Calculated properties

formula; space group; system; theory; remark; result; lab value
ScTl2InCl6; R3; uniaxial [1-100] strain of -3%; DFT (PBEsol); -; "strain energy 0.709 meV atom⁻¹; longitudinal stress in uniaxial tension (+) or compression (−) -0.237 GPa"; -
zinc-blende Si0.5Ge0.5; -; +2.25% strain along [110], no Poisson relaxation; DFT (PBEsol); without LO-TO splitting; ω_max(Γ) 402 1/cm; Si0.5Ge0.5 (diamond-type random alloy, Fd-3m): highest zone-centre phonon 490 cm⁻¹ (film, 300 K, Raman scattering)
TaWSe3S; Pm; -0.75% biaxial strain in the (001) plane; r2SCAN meta-GGA; -; electronic density of states near the Fermi level (within about 0.2 eV) 0.474 states/eV per atom; -
Sc6YBiO12; R-3; -; r2SCAN meta-GGA; -; volume 13 Å³ per atom; -
Mg3SSe2; Immm; -; r2SCAN meta-GGA; -; "lowest zone-centre optic mode frequency (negative when imaginary) 113.0 1/cm; direction-averaged lattice contribution to the thermal conductivity at room temperature 6.043 W/(m K); mean κ_lat of the monoisotopic crystal at room temperature 6.162 W/(m K)"; -
Sc4As3Se; Cmmm; -; r2SCAN meta-GGA; without LO-TO splitting; ω_max(Γ) 274 1/cm; -
ordered Ba0.5Sr0.5I0.5Cl1.5; R3m; -; DFT-LDA; doubtful: it includes the strain energy of another functional's geometry; formation energy per atom -2.5 eV per atom; -
Ag2GaBO4; I-4; (001) plane strained biaxially by +1.5%; DFT-LDA; -; volume 11 Å³ per atom; -
Zn3Ir; I4/mmm; -; PET-OMAD-S (machine-learned potential); -; formation energy per atom -0.2 eV per atom; -
RuCuP; F-43m; same cell size and shape as RuPdP; DFT (PBEsol); -; lowest zone-centre optic mode frequency (negative when imaginary) 190.6 1/cm; -
Pb3Zn2SeSTe3; Cm; -; DD-r2SCANH; -; theoretical band gap 1.1 eV; -
GaAl4P2As3; I-4m2; -1.5% uniaxial strain along [110]; r2SCAN meta-GGA; -; "unit cell dimension a 3.935 Å; lattice parameter c 28.10 Å; density ρ 3.545 g/cm^3; mean nearest-neighbour (NN) spacing 2.412 Å; d_min(Ga–first shell) 2.385 Å; longest Ga bond length in the first coordination shell 2.385 Å"; -